Co3OsV4 (#229) / RPA@PBEsol (remark: doubtful: it includes the strain energy of another functional's geometry) / enthalpy of formation -0.14 eV per atom
Co5NiS8 (#216), Cu substitutional on Ni (CuNi), 1-in-4 replacement / PET-OMat-S (machine-learned potential) / ΔE_sub 0.36 eV
Ir3Co (I4/mmm), (100) surface, 3.7 Å film / r2SCAN / theoretical bandgap 0.00 eV
GaRhY (#62), In substitutional on Ga (InGa), 1-in-8 replacement / r2SCAN / ΔE_sub 0.46 eV
SrRhZnIn (R3m), (11-20) surface, 8.8 Å film / optPBE-vdW / N(E) within ~0.2 eV of EF 0.681 states/eV per atom
BaN3Cl (P21/m), (010) surface, 8.9 Å film / PBEsol / electron affinity (EA) 1.66 eV
Mo2NbV6 (#12), (001) surface plane, 8.7 Å thick film / PBEsol / N(E) within ~0.2 eV of EF 1.382 states/eV per atom
ZnSe (Cmc21) / MACE-MPA-0 (machine-learned potential) / modulus of rigidity (Hill average) 25.91 GPa / modulus of elasticity (Hill average) 67.78 GPa / elastic stiffness coefficient c11 95.73 GPa / elastic stiffness coefficient c12 46.49 GPa / elastic stiffness coefficient c13 33.35 GPa / elastic stiffness coefficient c33 111.5 GPa; vs observed: ZnSe (F-43m): shear modulus = 29.1 GPa, Young's modulus = 70 GPa (polycrystal, CVD)
Ge6Ir4La (#121), (001) surface plane, 8.9 Å thick film / r2SCAN / N(E) within ~0.2 eV of EF 0.401 states/eV per atom
Cd2S4Sn (#121) / r2SCANh / theoretical bandgap 2.73 eV
TiPt2Ga (P63/mmc) / PET-OMat-S (machine-learned potential) (remark: without LO-TO splitting) / highest Γ-point phonon frequency 231 cm⁻¹
AuGaTe2 (#1), Si substitutional on Ga (SiGa) (next to 1 Au and 4 Te), 1-in-8 replacement / r2SCAN+D3(BJ)-ATM / ΔE_sub 1.31 eV
Bi2MgO6 (#136), (001) surface plane, 9.8 Å thick film / r2SCAN / surface energy γ 1.68 J/m^2
Ni3RhSb4Sr2 (#21) / optB88-vdW / N(E) within ~0.4 eV of EF 0.637 states/eV per atom
Ta2W2MoS10, neutral Ta-on-W antisite (site 1 of 2) in a sheet, 30-atom cell, from the pure elements / optPBE-vdW (remark: doubtful: it includes the strain energy of another functional's geometry) / E_f -0.59 eV
Al3AsGaN3 (#156), (11-20) surface plane, 6.5 Å thick film / HSE03+SOC (remark: doubtful: it includes the strain energy of another functional's geometry) / surface energy γ 0.64 J/m^2
Ag2CaIn2 (#69), Mg substitutional on In (MgIn) (5-fold site), 1-in-12 replacement / r2SCAN / N(E) within ~0.4 eV of EF 0.420 states/eV per atom
ordered Sc3In0.25Al0.75 (#123), Tl substitutional on Al (TlAl) (site 2 of 2), 1-in-6 replacement / r2SCAN / lattice parameter a 4.464 Å / unit-cell parameter c 17.85 Å / mean distance between the dopant and its 12 nearest neighbours 3.185 Å / relative change in volume per atom 0.807 %
ZnCrPO5 (P-1), neutral Li interstitial, 32-atom cell / PBEsol / theoretical largest gap near EF 1.181 eV / theoretical gap between the highest occupied and lowest unoccupied levels 0.000 eV
Al2Ru3Ti (#164), (11-20) surface plane, 8.5 Å thick film / AM05 / N(E) within ~0.2 eV of EF 0.734 states/eV per atom
Hf2S8TaZr (#10), Nb substitutional on Hf (NbHf) (site 1 of 2), 1-in-4 replacement / HSE06+D3(BJ) / N(E) within ~0.4 eV of EF 0.287 states/eV per atom
ordered SnS1.5Te0.5 (#156), neutral S-site vacancy (VS) (site 4 of 6), supercell size: 48 atoms / rVV10 / N(E) within ~0.4 eV of EF 0.334 states/eV per atom
Ca4MgTeS4 (Immm) / r2SCAN / crystallographic density Dx 3.068 g/cm³ / average nearest-neighbor distance 2.834 Å / lattice parameter a 4.082 Å / lattice parameter b 5.727 Å / unit-cell parameter c 20.39 Å / mean S–neighbor distance (6 nearest neighbors) 2.857 Å
Ag2SiS3 (P21/c), Pt substituting for Ag (4-fold site), 6.25% Pt / HSE06 / lattice parameter a 6.657 Å / lattice parameter b 6.779 Å / unit-cell parameter c 13.26 Å / mean distance between the dopant and its 4 nearest neighbours 2.491 Å / relative change in volume per atom -0.360 %
AlMoN2 (#156), C substitutional on N (CN) (next to 3 Al and 1 Mo), 12.5% C-doped / HSE06 / N(E) within ~0.4 eV of EF 0.359 states/eV per atom
cubic Cl3MnRb, neutral Cl-site vacancy (VCl), pure-element reservoirs, 40-atom supercell / r2SCAN (remark: doubtful: it includes the strain energy of another functional's geometry) / E_f 4.67 eV
Ba2LaTaO6 (R-3) / PBE0 / theoretical largest gap near EF 5.931 eV / theoretical gap between the highest occupied and lowest unoccupied levels 5.931 eV
InLaOSe2 (#129), (100) surface plane, 4.1 Å thick film / HSE06 / average nearest-neighbor distance 2.408 Å / film thickness measured between the outermost atomic centers 3.041 Å / minimum distance between any two atoms 2.214 Å
Ge3Ni2O8 (#12), (100) surface plane, 4.7 Å thick film / r2SCAN / valence band maximum below the vacuum level 5.93 eV
In2Pt2Sr (#2), Pb substitutional on In (PbIn) (4-fold site), 1-in-12 replacement / r2SCAN / ΔE_sub 0.50 eV
AuSnSrZn2 (#107), neutral Au-site vacancy (VAu), supercell size: 25 atoms / MS1 / N(E) within ~0.4 eV of EF 0.372 states/eV per atom
Ca5Pd2Ge (Fmmm), Cu substituting for Pd, 1 in 8 / r2SCAN / lattice parameter a 10.92 Å / lattice parameter b 10.88 Å / unit-cell parameter c 14.32 Å / mean distance between the dopant and its 9 nearest neighbours 3.019 Å / relative change in volume per atom 0.137 %